Simulation summary

Sc4Al2O (I4/mmm, No. 139)
functional: r2SCAN meta-GGA
ΔH_f: -1.1 eV/atom

Cu2Mg28GaAlO32 (Cmmm, No. 65)
functional: r2SCANh
ΔH_f: -2.8 eV/atom

CoSO4 (Cmcm)
functional: r2SCAN meta-GGA
ΔH_f: -1.4 eV/atom
expt.: formation enthalpy -888 kJ/mol, or -1.534 eV/atom (powder, 298.15 K, calorimetry)

Ti4GaC2 (Cmcm, No. 63)
functional: r2SCAN meta-GGA
ΔH_f: -0.8 eV/atom